Rb2PdCl3I [Amm2] by PET-MAD-S 1.6+D3(BJ) (machine-learned potential) -> bulk modulus 14 GPa
La2PdCu3Al4 [P-4m2], Si substituting for Al (site 1 of 3), 1 in 16 by HSE06 (remark: doubtful: it includes the strain energy of another functional's geometry) -> substitution energy -0.20 eV
GaGe5Mn6Sc [P-6m2], neutral antisite manganese on the germanium sublattice (Mn_Ge) (site 3 of 4), 39-atom cell, μi = μi(pure element) by PET-OMat-S (machine-learned potential) -> formation energy 1.49 eV
FeO6ReSr2(100) surface [I4/m], 5.5 Å thick layer by BLYP -> largest spin moment on one atom 3.165 μB
As2Mg2Y(0001) surface [P-3m1], 13.7 Å thick layer by HSE06 -> work function 2.09 eV
ordered NbW0.8Mo0.2(110) surface [P4/mmm], 9.1 Å thick layer by r2SCAN (remark: doubtful) -> density of states within about 0.2 eV of the Fermi level 0.755 states/eV per atom
LiO4RbW [I-4] by PBEsol (remark: doubtful) -> hole mass (harmonic mean over directions) 4.460 m_e
FeSbSe [P21/c] by M06-2X -> calculated band gap 2.58 eV
Bi2Pd9Zn [P4/mmm] by r2SCAN-L -> density of states within about 0.4 eV of the Fermi level 0.497 states/eV per atom
Pt5Cu4 [I4/mmm], (110) surface, 11.4 Å film by WC -> density of states within about 0.2 eV of the Fermi level 0.998 states/eV per atom
CuO6Ru2 [P42/mnm], neutral vacant copper site (Va_Cu), 36-atom cell, μi = μi(pure element) by PET-OMAD-S (machine-learned potential) -> formation energy 1.93 eV
HfN2W3 [P4mm], fluorine substituting for nitrogen (F_N) (next to 4 Hf and 2 W), 1/8 substitution by mBEEF -> density of states within about 0.4 eV of the Fermi level 0.385 states/eV per atom
LiTl4F5 [I4/m], O substituting for F (2-fold site), 1 in 15 by AM05 (remark: doubtful: it includes the strain energy of another functional's geometry) -> substitution energy 3.74 eV
In4GaP5 [I-4], neutral P-on-In antisite, 30-atom cell, from the pure elements by SevenNet-l3i5 (machine-learned potential) -> formation energy 1.49 eV
LaO4Sb [C2/c], phosphorus substituting for oxygen (P_O) (4-fold site), 1/16 substitution by WC -> net spin moment of the cell 1 μB, largest spin moment on one atom 0.493 μB
Ga2SeS [R-3m], Cl substituting for S, 1 in 8 by BEEF-vdW (remark: doubtful: the moment doesn't fit the electron count, so bands are partly filled on this k-mesh) -> net spin moment of the cell 0.556 μB, largest spin moment on one atom 0.061 μB
Ag6GeO8S [I41/amd] by r2SCAN+rVV10 -> formation energy -0.89 eV/atom
Pt7Sc3Si4 [P-1], neutral antisite silicon on the platinum sublattice (Si_Pt) (next to 4 Si), simulation box of 28 atoms by PBEsol -> density of states within about 0.4 eV of the Fermi level 0.453 states/eV per atom
Ca3Mg2Al7 [C2/m], (100) surface, 4.6 Å film by HSE03 -> calculated band gap 0.00 eV
CaCoNiSi2 [I-4m2], neutral Ca vacancy, 25-atom cell by OFR2 -> density of states within about 0.4 eV of the Fermi level 0.645 states/eV per atom
Au2Se4SnSr(100) surface [I222], 10.2 Å thick layer by PET-OMat-S (machine-learned potential) -> surface energy 0.53 J/m2
Mo5NbP7Ta [P3m1], arsenic substituting for phosphorus (As_P) (site 2 of 7), 1/21 substitution by mBEEF (remark: doubtful: it includes the strain energy of another functional's geometry) -> substitution energy 0.65 eV
Bi6Ca4O13 [Pm], potassium substituting for calcium (K_Ca), 1/8 substitution by GW (G₀W₀@r2SCAN) (remark: doubtful) -> calculated widest gap near the Fermi level 1.618 eV; vs experiment: undoped Bi6Ca4O13 (Amm2): band gap = 2.82 eV (powder, diffuse reflectance)
ordered Sn0.375Ge0.375Si0.25 [Pm], indium substituting for tin (In_Sn) (next to 3 Ge and 1 Sn), 1/12 substitution by r2SCAN -> substitution energy 0.24 eV